Simulation summary

[hybrid DFT (HSE06)] TaVGa (Imma, No. 74), +1% biaxial strain in the (100) plane: calculated band gap = 0.0 eV
[DFT (PBEsol)] Ag2SiS3 (Cc), -2% uniaxial strain along [010] (remark: doubtful): static dielectric constant = 10
[MACE-MPA-0 (machine-learned potential)] TiTa2Ru5Al2 (P4/mmm, No. 123) (remark: without LO-TO splitting): highest zone-center phonon = 352 cm-1
[DFT (r2SCAN)] TiWSi (Pnma, No. 62): density = 9.484 g/cm³, mean distance to the nearest neighbour = 2.518 Å, lattice constant a = 6.713 Å, lattice constant b = 3.362 Å, lattice constant c = 8.060 Å, mean distance from the Ti site to its 9 nearest neighbours = 2.788 Å
[TASK] chalcopyrite zinc silicon nitride: hole mass (harmonic mean over directions) = 1.217 m_e
[DSH] CaAgTeI (R-3m, No. 166): calculated band gap = 3.6 eV
[DFT (PBEsol)] In4GaPAs4 (R3m, No. 160), +4.5% biaxial strain in the (0001) plane (remark: without LO-TO splitting): highest zone-center phonon = 326 cm-1
[r²SCAN+rVV10] MoS2 (P63mc) (remark: without LO-TO splitting): highest zone-center phonon = 408 cm-1 [experiment: MoS2 (P63/mmc): highest zone-centre phonon 470 cm⁻¹ (300 K, infrared reflectivity)]